Computed values

GGA-PBE run on ordered Si0.5Ge0.5 (No. 119), point defect P_Si (next to 2 Ge and 2 Si), substituted fraction x = 1/15 finished: calculated max. energy gap near EF = 0.435 eV, calculated energy of the lowest unoccupied state relative to the highest occupied state = 0.000 eV; vs measured: Si0.5Ge0.5 (alloy, amorphous): optical gap = 1.45 eV (film, hydrogenated a-Si,Ge:H, about 50 at.% Ge, glow discharge, Tauc plot)
PBE0@PBE run on orthorhombic strontium difluoride, point defect S_F (3-fold site), substituted fraction x = 1/16 finished: calculated max. energy gap near EF = 4.566 eV, calculated energy of the lowest unoccupied state relative to the highest occupied state = 2.712 eV, total spin moment per cell = 1 Bohr magnetons, largest atomic spin magnetic moment = 0.431 Bohr magnetons
GGA-PBEsol run on Y2Sc2InN5 (C2/m), neutral H interstitial, 30-atom cell finished: calculated max. energy gap near EF = 0.782 eV, calculated energy of the lowest unoccupied state relative to the highest occupied state = 0.000 eV
PBE0 run on Ge4N4OS (No. 8), point defect Ge_i^{0}, supercell of 30 atoms (remark: doubtful) finished: calculated max. energy gap near EF = 2.854 eV
r²SCAN run on SnSi2GeO8 (P1), neutral O vacancy (site 6 of 8), 24-atom cell finished: calculated max. energy gap near EF = 3.854 eV, calculated energy of the lowest unoccupied state relative to the highest occupied state = 3.854 eV
PBE+D3(BJ) run on Cs3SbAsI9 (No. 156) finished: calculated max. energy gap near EF = 1.602 eV, calculated energy of the lowest unoccupied state relative to the highest occupied state = 1.602 eV
r²SCAN0 run on Ag4Ga4S6TeSe (P1), Mg substituting for Ga (site 3 of 4), 12.5% Mg (remark: doubtful: differences from other cells or methods may come from unequal k-meshes, smearings or other settings) finished: calculated max. energy gap near EF = 2.013 eV
PBEsol+D3(BJ) run on Ga6P5As (P3m1), Ge substituting for P (site 1 of 5), 1 in 15 finished: calculated max. energy gap near EF = 0.949 eV, calculated energy of the lowest unoccupied state relative to the highest occupied state = 0.000 eV
HSEsol run on Zr3GeO8 (No. 121) finished: calculated max. energy gap near EF = 5.664 eV, calculated energy of the lowest unoccupied state relative to the highest occupied state = 5.664 eV
HSE run on SnPS3 (Pc), neutral P-on-S antisite (site 1 of 6), 40-atom cell finished: calculated max. energy gap near EF = 1.689 eV, calculated energy of the lowest unoccupied state relative to the highest occupied state = 0.469 eV, total spin moment per cell = 1 Bohr magnetons, largest atomic spin magnetic moment = 0.223 Bohr magnetons
optB88-vdW run on ordered SnBr0.5I1.5 (No. 156), point defect I_Br^{0}, supercell of 24 atoms finished: calculated max. energy gap near EF = 1.660 eV, calculated energy of the lowest unoccupied state relative to the highest occupied state = 1.660 eV
RPBE run on ordered Ge0.25Si0.75 (No. 25), point defect Si_i^{0}, biaxial ε∥ = +1% in (100) ({110} in cubic indices), 32 atoms/cell finished: calculated max. energy gap near EF = 0.526 eV, calculated energy of the lowest unoccupied state relative to the highest occupied state = 0.000 eV
r²SCAN+D4 run on sinoite (disilicon dinitride oxide) finished: calculated max. energy gap near EF = 5.443 eV, calculated energy of the lowest unoccupied state relative to the highest occupied state = 5.443 eV
HSE run on SnSSe, 2D slab finished: calculated max. energy gap near EF = 1.737 eV, calculated energy of the lowest unoccupied state relative to the highest occupied state = 1.737 eV
GGA-PBE run on ordered ZnS0.5Se0.5 (No. 115), point defect Va_Zn^{0}, biaxial ε∥ = +3% on (001), 32 atoms/cell (remark: doubtful: the moment doesn't fit the electron count, so bands are partly filled on this k-mesh) finished: calculated max. energy gap near EF = 1.386 eV, calculated energy of the lowest unoccupied state relative to the highest occupied state = 0.000 eV
LDA run on ScGa4Al3N8 (Pm), neutral Ga vacancy (site 1 of 4), 32-atom cell (remark: doubtful: the cell, or its vacuum, may be too small for this result) finished: calculated max. energy gap near EF = 2.034 eV, calculated energy of the lowest unoccupied state relative to the highest occupied state = 0.481 eV
HSE run on GeSi11 (Pmm2), neutral O interstitial, 24-atom cell finished: calculated max. energy gap near EF = 1.277 eV, calculated energy of the lowest unoccupied state relative to the highest occupied state = 1.277 eV
RPBE run on cadmium diphosphide (No. 98), point defect Ge_P, substituted fraction x = 1/16 finished: calculated max. energy gap near EF = 0.601 eV, calculated energy of the lowest unoccupied state relative to the highest occupied state = 0.000 eV; vs measured: undoped CdP2 (P43212): band gap = 2.06 eV (single crystal, 300 K)
PBEsol+D3 run on α-silver gallate finished: calculated max. energy gap near EF = 0.631 eV, calculated energy of the lowest unoccupied state relative to the highest occupied state = 0.631 eV; vs measured: band gap = 2.5 eV (3-layer polytype, powder, diffuse reflectance)
HSE run on Sc2GaN3 (P-3m1), Cd substituting for Ga, 1 in 4 finished: calculated max. energy gap near EF = 1.696 eV, calculated energy of the lowest unoccupied state relative to the highest occupied state = 0.000 eV
PBE0 run on ordered Al0.5Ga0.5N (No. 156) finished: calculated max. energy gap near EF = 4.748 eV, calculated energy of the lowest unoccupied state relative to the highest occupied state = 4.748 eV
revPBE run on SnGe2SeTe2 (Cm), Bi substituting for Te (site 1 of 2), 1 in 8 finished: calculated max. energy gap near EF = 0.248 eV, calculated energy of the lowest unoccupied state relative to the highest occupied state = 0.000 eV
PBEsol+D3 run on ordered In0.5Al0.5N (No. 26), point defect Al_In^{0}, supercell of 32 atoms finished: calculated max. energy gap near EF = 1.306 eV, calculated energy of the lowest unoccupied state relative to the highest occupied state = 1.306 eV; vs measured: In0.5Al0.5N (alloy, wurtzite, P63mc): optical gap = 2.56 eV (film, sputtered on sapphire, degenerate n-type 10^20-10^21 cm-3, Burstein-Moss shifted)
PBE+D3(BJ) run on Bi2Sb2Se3Te3 (No. 8), point defect Va_Se^{0} (site 2 of 3), supercell of 30 atoms finished: calculated max. energy gap near EF = 0.267 eV, calculated energy of the lowest unoccupied state relative to the highest occupied state = 0.267 eV
HSE run on In4GaAlN6 (indium gallium aluminum nitride) (No. 156), point defect Va_In^{0} (site 3 of 4), supercell of 36 atoms finished: calculated max. energy gap near EF = 1.013 eV, calculated energy of the lowest unoccupied state relative to the highest occupied state = 1.013 eV, total spin moment per cell = 2.999 Bohr magnetons, largest atomic spin magnetic moment = 0.529 Bohr magnetons
HSEsol run on wurtzite boron monophosphide, point defect Va_B^{0}, supercell of 36 atoms finished: calculated max. energy gap near EF = 0.818 eV, calculated energy of the lowest unoccupied state relative to the highest occupied state = 0.000 eV; vs measured: undoped BP (zincblende, F-43m): band gap = 2.1 eV (300 K)
r²SCAN0 run on CaZnBiF (calcium zinc bismuth fluoride) (No. 129) finished: calculated max. energy gap near EF = 1.726 eV, calculated energy of the lowest unoccupied state relative to the highest occupied state = 1.726 eV
PBE+D3(BJ) run on α-trisilicon tetranitride finished: calculated max. energy gap near EF = 4.712 eV, calculated energy of the lowest unoccupied state relative to the highest occupied state = 4.712 eV; vs measured: optical gap = 5.6 eV (powder, diffuse reflectance edge)
LDA run on 2H-molybdenum(IV) selenide finished: calculated max. energy gap near EF = 0.718 eV, calculated energy of the lowest unoccupied state relative to the highest occupied state = 0.718 eV; vs measured: band gap = 1.1 eV (2H, indirect)
r²SCAN+D3(BJ)-ATM run on InGa3TeSe3 (No. 156), point defect P_Te, biaxially strained by -0.75% in the ordered crystal's own (0001) plane, 1 out of 4 (remark: doubtful: the moment doesn't fit the electron count, so bands are partly filled on this k-mesh) finished: calculated max. energy gap near EF = 0.590 eV, calculated energy of the lowest unoccupied state relative to the highest occupied state = 0.000 eV
HSE06@PBE run on Mg2SnSiN4 (No. 82), point defect Sn_i^{0}, supercell of 32 atoms (remark: doubtful) finished: calculated max. energy gap near EF = 0.764 eV
GGA-PBEsol run on Hf2CoAuSn2 intermetallic (No. 160) finished: calculated max. energy gap near EF = 0.779 eV, calculated energy of the lowest unoccupied state relative to the highest occupied state = 0.779 eV